Al4CO4 (Cmc21): theory against experiment

Formation energy: calculated: TPSS -2.382 eV/atom; MACE-MPA-0+D3(BJ) (machine-learned potential) -2.43 eV/atom; SevenNet-0+D3(BJ) (machine-learned potential) -2.346 eV/atom; r2SCAN+rVV10 -2.528 eV/atom; the RPA on formation and cohesion (on r2SCAN's orbitals) -2.59 eV/atom; HSE06 -2.402 eV/atom; rMS-RPBEl -2.216 eV/atom; vdW-DF2 -2.742 eV/atom; MACE-MPA-0 (machine-learned potential) -2.426 eV/atom; LDA -2.566 eV/atom; r²SCAN -2.51 eV/atom; PBE -2.26 eV/atom; PBEsol -2.332 eV/atom; SevenNet-l3i5 (machine-learned potential) -2.316 eV/atom | measured: -2303 kJ/mol, or -2.652 eV/atom (formation enthalpy, powder, 298.15 K, vapour pressure measurements)
Volume: calculated: SevenNet-l3i5 (machine-learned potential) 12.68 Å³/atom; r²SCAN 12.38 Å³/atom; vdW-DF2 12.97 Å³/atom; r2SCAN+D4 12.27 Å³/atom; MS-PBEl 12.63 Å³/atom; CHGNet 0.3.0 (machine-learned potential) 12.69 Å³/atom; LDA 12.05 Å³/atom; SevenNet-0+D3(BJ) (machine-learned potential) 12.47 Å³/atom; PBE 12.73 Å³/atom; HSE06 12.39 Å³/atom; MACE-MPA-0+D3(BJ) (machine-learned potential) 12.34 Å³/atom; LAK 12.46 Å³/atom; PBEsol 12.48 Å³/atom; MACE-MPA-0 (machine-learned potential) 12.59 Å³/atom | measured: 12.46 Å³/atom (diffraction)